First-principles data

| Crystal | Space group | Case | Functional | Remark | Result | experiment |
|---|---|---|---|---|---|---|
| In5N2As3 | R3m | (11-20) slab, 7.9 Å film | DFT-r2SCAN | - | EA 4.52 eV | - |
| ordered Cd0.5Zn0.5Br2 | P-1 | - | PBE+D3(BJ) | - | V/N 27.1 Å³ per atom | - |
| SnGe2SiO8 | Imm2 | point defect Va_Ge^× (site 2 of 2), 36-atom cell, from the pure elements | MACE-MPA-0 (machine-learned potential) | - | E_form 10.49 eV | - |
| HfCl4 | P-1 | point defect Va_Cl^× (1-fold site), 30-atom cell, Cl-rich | PBE+D3(BJ) | - | E_form 3.65 eV | - |
| SnGeSb4Te8 | P2/m | sheet, 2 layers | rev-vdW-DF2 | - | energy of cleavage 0.30 J m⁻² | - |
| AgMg | R-3m | (10-10) slab, 5.2 Å film | DFT-PBE | - | work function 4.08 eV | - |
| Si4GeC3 | P-43m | - | DFT-PBE | doubtful: it includes the strain energy of another functional's geometry | ΔE_mix vs. F-43m SiGe and F-43m SiC 405.9 meV/atom | - |
| LiYSi | P-62m | (10-10) slab, 18.0 Å film | optB88-vdW | - | surface energy per unit area 1.46 J m⁻² | - |
| ferrite (Fe) | - | (110) slab, 4.0 Å film | DFT-PBE | - | N(E) within ~0.2 eV of E_F 1.170 states/eV per atom; spin polarisation near the Fermi level -54.90 %; maximum atom-resolved spin moment 2.585 Bohr magnetons | - |
| HgCd2Mg2TeSe4 | C2 | (100) slab, 9.7 Å film | DFT-r2SCAN | - | EA 4.53 eV | - |
| CdSiBi2 | I-42d | - | DFT-r2SCAN | - | heat of formation 0.20 eV atom⁻¹ | - |
| calcite-type SrCO3 | - | point defect Cd_Sr, 1 in 8 | r2SCAN+rVV10 | doubtful: it includes the strain energy of another functional's geometry | substitution energy E_sub 4.72 eV | - |
| NiCo | R-3m | (10-10) slab, 4.9 Å film | AM05 | - | magnetic moment per atom 1.22 μB per atom | - |
| NiPdFe | Imm2 | - | DFT-PBEsol | - | V/N 12.2 Å³ per atom | - |
| Ga3P2As | I-4m2 | point defect Va_Ga^× (next to 4 P), 30-atom cell | DFT-PBEsol | - | mean outward relaxation of the nearest neighbours around the defect -0.187 Å; maximum host-atom displacement 0.188 Å | - |
| InSb3S3Te3 | - | sheet | DFT-PBE | - | mean nearest-neighbor separation 2.750 Å; geometric thickness (center to center of the outermost atoms) 7.126 Å; unit-cell edge length a 4.128 Å; unit cell dimension b 7.164 Å; average distance from S to its 3 nearest neighbors 2.731 Å | - |
| NiZrSi2 | Pmn21 | - | DFT-PBE | - | V/N 14.5 Å³ per atom | - |
| PtPdTe2S2 | Pm | Cl substituting for S (next to 2 Pd and 1 Pt), 1 in 8 | optB88-vdW | - | N(E) within ~0.4 eV of E_F 0.373 states/eV per atom | - |
| ordered Ba0.25Sr0.75 | Fm-3m | point defect Ba_i^×, 32-atom cell | DFT-r2SCAN | - | maximum host-atom displacement 1.605 Å | - |
| Sn2GeGa5 | P3m1 | point defect As_Ga (next to 7 Ga), 20% As | DFT-PBEsol | - | unit-cell edge length a 3.962 Å; unit cell dimension c 14.10 Å; mean distance between the dopant and its 7 nearest neighbours 2.828 Å | - |
| rhombohedral SbI3 | R-3 | - | MACE-MPA-0+D3(BJ) (machine-learned potential) | - | V/N 39.7 Å³ per atom | volume 42.20 Å³/atom (diffraction) |
| rock salt BiSc | Fm-3m | (110) slab, 6.3 Å film | DFT-PBEsol | - | surface energy per unit area 1.10 J m⁻² | - |
| Mo2W2Se3Te5 | P3m1 | point defect Va_Te^× (site 5 of 5), 36-atom cell | rev-vdW-DF2 | - | mean outward relaxation of the nearest neighbours around the defect -0.216 Å; maximum host-atom displacement 0.256 Å | - |
| NbWSi4 | Cmmm | (100) surface, 9.1 Å film | MACE-MPA-0 (machine-learned potential) | - | surface energy per unit area 1.84 J m⁻² | - |
| B19 IrW | - | (001) slab, 14.6 Å film | PET-MAD-S 1.6 (machine-learned potential) | - | surface energy per unit area 2.77 J m⁻² | - |
| Pb4SSe3 | P4/mmm | (110) surface, 12.1 Å film | r2SCAN+rVV10 | doubtful: the k-points may have missed a band edge, or a crossing of bands | ionization potential (IP) 4.56 eV | - |
| InScYN3 | Imm2 | point defect Ba_Y, 1 in 5 | DFT-PBEsol | - | total spin moment m_s of the cell 0.919 Bohr magnetons; maximum atom-resolved spin moment 0.118 Bohr magnetons | - |
| ordered Sn0.5Ge0.5O2 | Cmmm | (010) slab, 6.6 Å film | DFT-PBE | - | theoretical minimum direct band gap 1.386 eV | - |
| PtNiGeSi | Pmn21 | (100) surface, 5.3 Å film | DFT-PBEsol | - | N(E) within ~0.2 eV of E_F 0.450 states/eV per atom | - |
| ordered TaS0.5Se1.5 | R3m | sheet, 1 layer | PBE+D3(BJ) | - | work function 5.50 eV | - |
| hexagonal close-packed Ir | - | point defect B_i^×, 36-atom cell | DFT-PBEsol | - | maximum host-atom displacement 0.129 Å | - |
| Bi2SnGeO7 | Imma | - | DFT-PBE | - | heat of formation -1.45 eV atom⁻¹ | - |